Calculated properties

At the MACE-MPA-0 (machine-learned potential) level, fergusonite yttrium tantalate (C2/c, No. 15) (at p = 1.5 GPa) shows an atomic volume of 13 Å^3/atom. As measured, YTaO4 (P2/c) at ambient pressure has a volume of 12.22 Å³/atom (diffraction). At the HSE06 hybrid DFT level, GaSc2P (Cmcm, No. 63) shows an atomic volume of 19 Å^3/atom. According to r2SCAN+D3(BJ), Ca2Pb (dicalcium plumbide) (Fm-3m, No. 225) has an atomic volume of 36 Å^3/atom. According to DFT (PBEsol), NbHfN (Pmn21, No. 31) has an atomic volume of 14 Å^3/atom. According to MS-B86bl, Na6OPo2 (P-3m1) has an atomic volume of 26 Å^3/atom. At the HISS+SOC level, ordered PbS0.75Se0.25 (Pmmm, No. 47) shows an atomic volume of 27 Å^3/atom. According to DFT-LDA, B1 tantalum carbide (+4.5% uniaxial strain parallel to [110]) has an atomic volume of 11 Å^3/atom. Experiment gives unstrained TaC (Fm-3m) a volume of 11.04 Å³/atom (diffraction). According to DFT (PBEsol), LaCdRbF6 (P312, No. 149) has an atomic volume of 21 Å^3/atom. At the PET-OMat-S (machine-learned potential) level, Ga2RhRu (P4/mmm, No. 123) shows an atomic volume of 14 Å^3/atom. According to r2SCAN+rVV10, NiPtSi (P42/mmc, No. 131) has an atomic volume of 14 Å^3/atom. According to r2SCAN meta-GGA, In4N3Sb (Pm, No. 6) has an atomic volume of 19 Å^3/atom. According to r2SCAN meta-GGA, Nb2W3C2N3 (P-6m2) has an atomic volume of 11 Å^3/atom.